- orthorhombic ErNaO6Ti2 (Pmn21, orthorhombic): r2SCAN average volume per atom 10.8 Å^3/atom
- rhombohedral NdRbS2 (R-3m, rhombohedral): r2SCAN crystal density 4.13 g/cm³, energy relative to competing phases -170 meV per atom
- trigonal TaTe4Ti (P-3m1, trigonal): r²SCAN+rVV10 shear modulus 23 GPa, elastic modulus (E) 55 GPa
- phenacite-type zinc germanate: r2SCAN average volume per atom 13.3 Å^3/atom [experiment: volume = 13.41 Å³/atom (diffraction)]
- monoclinic As2Ba2Ge (P21/c, monoclinic): the study of doping limits (r²SCAN, against HSE06's band edges) n-type doping limit below the CBM -0.41 eV, Fermi-level limit for hole doping, measured upward from the top of the valence band -0.54 eV
- Hf3C2O (C2/m), interstitial N: r2SCAN (remark: with one O atom pushed out of its site) lattice volume expansion due to a single nitrogen interstitial 10.6 Å3
- Th4N3 (I4/mmm), neutral N vacancy: r2SCAN total magnetic moment change ΔM upon vacancy formation 0.00 μB
- BiCuOSe (P4/nmm), neutral Bi vacancy: r²SCAN+rVV10 total magnetic moment change ΔM upon vacancy formation 0.00 μB
- rhombohedral Ga15Mg2Sr2 (R-3m, rhombohedral): r2SCAN net magnetic moment μ 0.00 μ_B/atom
- triclinic NbO4Sb (P-1, triclinic): r2SCAN average volume per atom 13.9 Å^3/atom [experiment: NbO4Sb (Pna21): volume = 13.47 Å³/atom (diffraction)]
- cubic ordered Ga0.75Al0.25P (P-43m, cubic): HSE06 heat of formation -0.57 eV atom⁻¹
- tetragonal Pd6ZnZr (P4/mmm, tetragonal): r2SCAN computed energy band gap 0.00 eV
- monoclinic La2O5Zn2(010) (Cc, monoclinic): r2SCAN VBM depth below vacuum 4.42 eV
- ZnInAsSe (R3m): r2SCAN average volume per atom 25.8 Å^3/atom
- rhombohedral barium orthovanadate (Ba3V2O8) (R-3m, rhombohedral), neutral vanadium monovacancy: r2SCAN total magnetic moment change ΔM upon vacancy formation 1 μB
- Fe5Ge (P-3m1): r2SCAN crystal density 8.14 g/cm³, energy relative to competing phases 5 meV per atom, electronic density of states at the Fermi level N(EF) 0.60 per eV per atom
- tetragonal Cu4Ga3Hg8PtS16 (I-4, tetragonal): HSE06 computed energy band gap 0.73 eV
- orthorhombic Mg3Pt5 (Cmmm, orthorhombic): r2SCAN net magnetic moment μ 0.00 μ_B/atom
- CaNi4P3 (P4/mmm): r2SCAN average volume per atom 13.2 Å^3/atom
- tetragonal Mo2O6V(101) (P42/mnm, tetragonal): r²SCAN+U+rVV10 electron work function 5.79 eV
- orthorhombic AsDyTe(101) (Pnma, orthorhombic): r²SCAN+rVV10 (remark: 4f levels left out) depth of the conduction band minimum below the vacuum level in semilocal DFT 3.86 eV, VBM depth below vacuum (semi-local functional) 4.24 eV
- monoclinic Bi3S6Sb(001) (P21/m, monoclinic): r²SCAN+rVV10 E_surf 0.32 J m⁻²
- orthorhombic strontium orthoborate (Sr3(BO3)2) (Pnnm, orthorhombic), (001) surface: r2SCAN E_surf 0.82 J m⁻²
- trigonal Ga3Ge2NbO14Sr3 (P321, trigonal): DD-RSH-CAM with spin-orbit coupling computed energy band gap 6.95 eV
- HoMoO4Br (C2/m): r²SCAN+rVV10 (remark: 4f moments left out) net magnetic moment μ 0.00 μ_B/atom
- Heusler Co2GaNb(211): r²SCAN+rVV10 E_surf 3.04 J m⁻²
- La2MgO2Se2 (P-4m2), Ca on La's site: the study of a defect (r²SCAN, against HSE06's band edges, with one trapped carrier's self-interaction removed) formation energy of the dopant with the Fermi level at midgap 0.73 eV
- rhombohedral S32Sn15Ti(10-11) (R-3m, rhombohedral): r2SCAN E_surf 0.40 J m⁻²
- rhombohedral F6PdZn (R-3, rhombohedral): r²SCAN+rVV10 net magnetic moment μ 0.00 μ_B/atom
- ScRh2Cd (Fm-3m), (210) surface: r2SCAN E_surf 1.77 J m⁻²
- orthorhombic iridium monosilicide, interstitial Cl atom: r2SCAN (remark: with the framework broken) binding energy Eb of one inserted Cl atom -3.74 eV
- monoclinic AsS2Sb2 (C2/m, monoclinic): r²SCAN+D4 shear modulus 21 GPa, elastic modulus (E) 52 GPa